Simulation summary

[DFT-PBE] CN₄Ti₄V (R3m), uniaxial strain ∥ [0001]: -0.5%: volume = 9.5 Å³ per atom
[DFT-PBEsol] inverse perovskite Ba3PbO (Pm-3m): volume = 32.1 Å³ per atom; vs measured: volume 32.54 Å³/atom (diffraction)
[PBE+D3(BJ)] δ2-molybdenum mononitride: volume = 9.9 Å³ per atom; vs measured: MoN (P63mc): volume 10.01 Å³/atom (diffraction)
[DFT-PBEsol] ordered Sn₂.₅Ge₀.₅C₂ (R3m): volume = 18.1 Å³ per atom
[rev-vdW-DF2] YAl₂N₃ (yttrium aluminum nitride) (Immm): volume = 10.8 Å³ per atom
[DFT-PBEsol] YInN₂ (yttrium indium nitride) (Cm), ε_biax = +1.2% in the (010) plane: volume = 13.7 Å³ per atom
[DFT-PBE] La₃FeAl₂O₉ (lanthanum iron aluminum oxide) (P-3m1): volume = 11.5 Å³ per atom
[PET-OMat-S (machine-learned potential)] Sc3V3Tl2C2 (P-4m2), -0.5% biaxial strain in the (110) plane: volume = 16.1 Å³ per atom
[DFT-PBEsol] Ta2NbN3 (P-3m1): volume = 10.6 Å³ per atom
[r²SCAN+rVV10] rutile titanium dioxide: volume = 10.4 Å³ per atom; vs measured: volume 10.40 Å³/atom (diffraction)
[MACE-MPA-0 (machine-learned potential)] As₆GaIn₆Sb (R3m), pressure: 1 GPa: volume = 29.2 Å³ per atom
[DFT-PBEsol] NaCl-type hafnium carbide, uniaxial strain ∥ [001]: +2%: volume = 12.4 Å³ per atom
[PET-MAD-S 1.6 (machine-learned potential)] GePdPt₇Si₇ (Pm), ε_biax = +1% in the (001) plane: volume = 15.4 Å³ per atom
[DFT (LDA)] ordered Hf₀.₅Ti₀.₅O₂ (I4₁md), pressure: 15 GPa: volume = 10.5 Å³ per atom
[PW91] germanium dioxide (P4₁2₁2), pressure: 6 GPa: volume = 12.7 Å³ per atom; vs measured: GeO2 (P42/mnm) at ambient pressure: volume 9.20 Å³/atom (diffraction)
[SevenNet-0 (machine-learned potential)] Li₃Al₂Sb₂ (lithium aluminum antimonide) (C2/m) (remark: doubtful: it relaxed to a cell whose proportions differ from the given one's by over 8%): volume = 22.1 Å³ per atom
[SevenNet-0 (machine-learned potential)] ordered LiCl₀.₅Br₀.₅ (R-3m): volume = 18.8 Å³ per atom
[DFT (LDA)] intermetallic MnFe₃ (C2/m) (remark: doubtful): volume = 9.7 Å³ per atom
[DFT-PBE] PtNiGe (platinum nickel germanide) (Pm): volume = 14.4 Å³ per atom
[DFT-r2SCAN] CoNi7Si4 (P-3m1), at 5 GPa: volume = 10.4 Å³ per atom
[DFT-PBEsol] B3 magnesium selenide: volume = 26.1 Å³ per atom
[DFT-PBEsol] O₆Si₂Sn (C2): volume = 14.1 Å³ per atom
[DFT-PBE] HfO₈Si₂Ti (I-4m2): volume = 10.5 Å³ per atom
[SevenNet-l3i5 (machine-learned potential)] Pb₂SnTi₃O₉ (lead tin titanium oxide) (P4/mmm): volume = 12.5 Å³ per atom
[PET-MAD-S 1.6+D3(BJ) (machine-learned potential)] BiSb₃Se₂Te₄ (R3m), ε_biax = +1% in the (0001) plane: volume = 31.6 Å³ per atom
[SevenNet-0 (machine-learned potential)] ordered Ge₀.₂₅Si₀.₇₅ (P2/m), ε_biax = -2.4% in the (100) plane: volume = 20.5 Å³ per atom
[GFN1-xTB (tight binding)] diamond cubic silicon (Fd-3m): volume = 22.0 Å³ per atom; vs measured: volume 20.02 Å³/atom (diffraction)
[DFT-PBEsol] Mg₂Mn₃AlTe₈ (magnesium manganese aluminum telluride) (R-3m): volume = 27.6 Å³ per atom
[rVV10] CrMo3O12 (Pm): volume = 12.7 Å³ per atom
[DFT-PBEsol] Ba₆GeO₁₀Si (I-42m): volume = 16.8 Å³ per atom
[DFT-r2SCAN] Sn6PbSi3 (Cm), -3% uniaxial strain along [100]: volume = 30.1 Å³ per atom
[r²SCAN+D3(BJ)+SOC] boron phosphide (R-3m): volume = 11.6 Å³ per atom; vs measured: BP (F-43m): volume 11.68 Å³/atom (diffraction)